First-principles data

Cs2Mg2Zn6As3P3 (C2, No. 5) (C2 site ordering, fraction of unlike pairs = 67%) was studied in HSE, where its theoretical smallest direct gap equals 1.171 eV and its energy relative to the C2 order with 73% unlike pairs equals -0.020 meV/atom. Within DD-r2SCANH, BaWO4 (I41/amd) is found to have a theoretical smallest direct gap of 7.840 eV. magnesium mercury zinc sulfide (MgHg4Zn3S8) (P3m1, No. 156) was studied in GW (G₀W₀@r2SCAN), where its theoretical smallest direct gap equals 1.352 eV. Within r²SCAN, cesium copper iridium bromide (Cs2CuIrBr6) (Fm-3m, No. 225) is found to have a theoretical smallest direct gap of 0.369 eV. magnesium zinc mercury selenide (Mg2ZnHgSe4) (Cm, No. 8) (+1% axial strain in the [100] direction) was studied in HSE, where its theoretical smallest direct gap equals 1.940 eV, its energy relative to the unstrained cell equals 0.539 meV/atom and its uniaxial stress, positive in tension equals 0.665 GPa. Within GGA-PBEsol, Ba2ScBiSn2O9 (Cmmm, No. 65) is found to have a theoretical smallest direct gap of 2.396 eV. AgCNS (C2/c, No. 15) ((100)-plane biaxial strain: -1.5%) was studied in HSE, where its theoretical smallest direct gap equals 3.795 eV. Within HSE06+D3, Xe (P63/mmc, No. 194) (P = 2 GPa) is found to have a theoretical smallest direct gap of 7.530 eV and a hole mass (harmonic mean over directions) of 1.110 m_e. Experiment gives Xe (solid, Fm-3m) at ambient pressure a band gap of 9.28 eV (exciton absorption spectrum). 2H-MoTe2 (+1.5% biaxial strain in (11-20), no Poisson relaxation) was studied in HSE, where its theoretical smallest direct gap equals 1.338 eV and its hole mass (harmonic mean over directions) equals 1.194 m_e. Experiment gives unstrained MoTe2 (P63/mmc) a smallest direct gap of 1.06 eV (spectroscopic ellipsometry). Within revPBE0, AgH4C2N3S2 (P21/c, No. 14) is found to have a theoretical smallest direct gap of 4.537 eV. Within LC-ωPBE, magnesium cadmium zinc sulfide (MgCdZn4S6) (Cm, No. 8) is found to have a theoretical smallest direct gap of 8.271 eV. calcium tin telluride (CaSn2Te3) (P-3m1, No. 164) was studied in r²SCAN, where its theoretical smallest direct gap equals 0.816 eV.